{"compound": "tetragonal ordered AlAs0.25Sb0.75", "space_group": "I-42m", "system": "+2.4% equibiaxial strain in (001), other strain components zero", "method": "PBE0@PBE", "computed energy band gap [eV]": 2.1}
{"compound": "ordered SnS0.5Te0.5", "system": "sheet", "method": "HSE06@PBE", "computed energy band gap [eV]": 0.8}
{"compound": "orthorhombic ordered Ge0.5Si0.5O2", "space_group": "C222_1", "system": "shear strain of +3.6% between the [010] and [100] directions", "method": "GGA-PBEsol", "computed energy band gap [eV]": 4.0}
{"compound": "orthorhombic B2Ga2N3P", "space_group": "Pmm2", "system": "at 2 GPa", "method": "HSE06@PBE", "computed energy band gap [eV]": 2.5}
{"compound": "orthorhombic BiNbO6Sn2", "space_group": "Pmm2", "method": "HSE06@PBE", "computed energy band gap [eV]": 2.5}
{"compound": "tetragonal CuGeInSe4", "space_group": "I-4", "system": "-2% (001) biaxial strain", "method": "GGA-PBEsol", "computed energy band gap [eV]": 0.5, "experimental value": "unstrained CuGeInSe4 (tetragonal): band gap 1.26 eV"}
{"compound": "hexagonal ordered W0.75Mo0.25S2", "space_group": "P-6m2", "system": "shear strain of +1.5% between the [1-100] and [0001] directions", "method": "GFN1-xTB (tight binding)", "computed energy band gap [eV]": 0.8, "experimental value": "W0.75Mo0.25S2 (alloy, P63/mmc): optical gap 1.9 eV (1 layer, reflectance contrast at room temperature)"}
{"compound": "trigonal ordered In0.5Al0.5N", "space_group": "P3m1", "method": "PBE0@PBE", "computed energy band gap [eV]": 2.3, "experimental value": "In0.5Al0.5N (alloy, wurtzite, P63mc): optical gap 2.56 eV (film, sputtered on sapphire, degenerate n-type 10^20-10^21 cm-3, Burstein-Moss shifted)"}
{"compound": "monoclinic ordered Zr0.25Ti0.75O2", "space_group": "P2/m", "method": "TPSS", "computed energy band gap [eV]": 2.1}
{"compound": "monoclinic O4PdSe", "space_group": "C2/c", "system": "shear strain of +3.6% between the [100] and [010] directions", "method": "GGA-PBEsol", "computed energy band gap [eV]": 1.2}
{"compound": "cubic In3Na", "space_group": "Pm-3m", "method": "rSCAN", "computed energy band gap [eV]": 0.0}
{"compound": "monoclinic ordered SnPtS3.5Se0.5", "space_group": "Cm", "system": "-3% [010] uniaxial strain, lateral dimensions fixed", "method": "GGA-PBE", "computed energy band gap [eV]": 0.6}
{"compound": "monoclinic MoSeTe", "space_group": "Pm", "method": "HSE06@PBE", "computed energy band gap [eV]": 1.1}
{"compound": "hexagonal CaPd5", "space_group": "P6/mmm", "system": "cell parameters taken from CaCu5", "method": "GGA-PBE", "computed energy band gap [eV]": 0.0}
{"compound": "trigonal CGeSi14", "space_group": "P3m1", "system": "+1.6% [11-20] uniaxial strain, lateral dimensions fixed", "method": "GFN1-xTB (tight binding)", "remark": "doubtful: so small a gap may close between the k-points", "computed energy band gap [eV]": 0.0}
{"compound": "trigonal Ga2NP", "space_group": "P3m1", "method": "revPBE+D3(BJ)", "computed energy band gap [eV]": 0.0}
{"compound": "orthorhombic ordered Sn0.3125Ge0.6875", "space_group": "Pmm2", "system": "+1.5% (010) biaxial strain", "method": "LDA", "computed energy band gap [eV]": 0.0}
{"compound": "trigonal ordered In0.25Ga0.75Se", "space_group": "P3m1", "method": "PBE0", "computed energy band gap [eV]": 2.1}
{"compound": "rhombohedral AsSe3Tl3", "space_group": "R3m", "system": "+2% equibiaxial strain in (10-10), other strain components zero", "method": "GGA-PBE", "computed energy band gap [eV]": 1.0, "experimental value": "unstrained AsSe3Tl3 (R3m): band gap 1.3 eV"}
{"compound": "ordered AlTe0.25Se0.5S0.25", "system": "sheet", "method": "GGA-PBEsol", "computed energy band gap [eV]": 1.4}
{"compound": "Br2Pb", "system": "sheet", "method": "PW91", "computed energy band gap [eV]": 2.8}
{"compound": "In2GaAlO6", "space_group": "Cm", "system": "+3% biaxial strain in the (001) plane", "method": "GGA-PBE", "computed energy band gap [eV]": 1.2}
{"compound": "HfSnO4", "space_group": "Cmmm", "system": "-0.8% biaxial strain in the (010) plane", "method": "GW (G0W0 from PBE)", "computed energy band gap [eV]": 4.2}
{"compound": "rhombohedral Cs2FH", "space_group": "R-3m", "system": "+2.4% [0001] uniaxial strain", "method": "GGA-PBEsol", "computed energy band gap [eV]": 2.9}